First-principles data

1. CaRuO3 (I4/mcm): LDA net magnetic moment μ 0.2 Bohr magnetons per atom
2. CrGaS2I2 (Pmm2): HSEsol net magnetic moment μ 0.5 Bohr magnetons per atom
3. LaCr4Fe5Ge4 (I4/mcm): PBE net magnetic moment μ 0.4 Bohr magnetons per atom
4. CrS2 (Fd-3m): LDA net magnetic moment μ 0.7 Bohr magnetons per atom
5. BiMnO3 (C2/m): HSE06 net magnetic moment μ 0.0 Bohr magnetons per atom [expt.: BiMnO3 (C2/c): net moment 0.78 μB/atom (at 5 K)]
6. Eu4PdIn12 (Im-3m): PBE+U net magnetic moment μ 0.0 Bohr magnetons per atom
7. CdMn2SnO6 (R3), on the lattice of CoMn2SnO6: BLYP net magnetic moment μ 0.8 Bohr magnetons per atom
8. MnCoPd3Ni3 (P-4m2), biaxially strained by +3% in the (100) plane, cell otherwise fixed: PBEsol net magnetic moment μ 1.1 Bohr magnetons per atom